Q: What does LDA give for Fe$_2$AsI (P4mm, #99) (remark: doubtful: it includes the strain energy of another functional's geometry)?
A: The ΔE$_f$ is 0.05 eV atom⁻¹.

Task: estimate the GGA-PBEsol result for Al$_2$NiPt (P4/mmm, #123).
Answer: a 2.970 Å, cell parameter along the c axis 5.909 Å, calculated density 9.803 g/cm^3, average nearest-neighbor distance 2.537 Å and shortest interatomic contact 2.504 Å

Q: What does GGA-PBEsol give for a (11-20) slab of Ta$_2$CN (P3m1, #156) (film 8.1 angstroms in thickness)?
A: The surface energy σ is 1.82 J m-2.

Task: estimate the r²SCAN result for a (110) slab of fluorite-type lanthanum dihydride (Fm-3m, #225) (film 4.0 angstroms in thickness).
Answer: work function Φ 1.95 eV

Task: estimate the GGA-PBE result for the (11-20) surface of HgZnS2 (P3m1) (6.0 Å film).
Answer: IP 6.01 eV

Q: What does PET-OMat-S (machine-learned potential) give for NiPtSi (F-43m, #216)?
A: The Voigt–Reuss–Hill shear modulus is 40.91 GPa, the polycrystalline Young's modulus (Hill) is 114.2 GPa, the C$_{11}$ is 218.3 GPa, the C$_{12}$ is 165.1 GPa and the C$_{44}$ is 54.58 GPa.

Q: What does PET-MAD-S 1.6 (machine-learned potential) give for demicheleite-(I) (bismuth sulfoiodide)?
A: The ΔE$_f$ is -0.59 eV atom⁻¹.
As measured, it has a formation enthalpy of -121.7 kJ/mol (powder, 298 K, EMF of concentration cells).

Q: What does optB88-vdW give for a sheet of HfSSe (P2/m, #10) (number of layers: 2)?
A: The E$_{vac}$ − E$_{CBM}$ is 5.39 eV.

Task: estimate the MACE-MPA-0 (machine-learned potential) result for a neutral vacancy on the In sublattice (site 3 of 4) in AlIn$_2$N$_3$ (P3m1, #156) (36 atoms per supercell, pure elements as reference).
Answer: formation energy 5.41 eV

Task: estimate the GGA-PBEsol result for Ge incorporated on the Al sublattice (site 1 of 2) in Al$_2$GaBSb$_4$ (P3m1, #156) (1 out of 8).
Answer: density of states within about 0.4 eV of the Fermi energy 0.137 states/eV per atom

Q: What does rSCAN give for InScMgC$_2$ (P-4m2, #115)?
A: The V/N is 16.0 Å³ per atom.

Task: estimate the PBE0 result for a neutral vacancy on the Ge sublattice in GeBi$_2$Te$_4$ (R3m, #160) (supercell of 28 atoms) (remark: doubtful).
Answer: calculated largest gap near E$_F$ 0.622 eV
Experimentally, undoped GeBi2Te4 (R-3m) has a band gap of 0.18 eV.

Q: What does PBE+D3(BJ) give for a sheet of 1T-HfSe2 (P-3m1) (4 layers)?
A: The IP is 5.44 eV.

Q: What does GGA-PBEsol give for MgLi$_6$Cl$_8$ (I4/mmm, #139)?
A: The a is 7.189 Å and the cell parameter along the c axis is 10.17 Å.

Task: estimate the GGA-PBEsol result for the (001) surface of Ge2Si3 (C2/m) (10.6 Å film, hydrogen-capped).
Answer: calculated band gap 1.12 eV

Q: What does GGA-PBE give for a (100) film of AlGaO$_3$ (film thickness ~12 Å, plane indexed on the ordered lattice)?
A: The calculated band gap is 2.96 eV.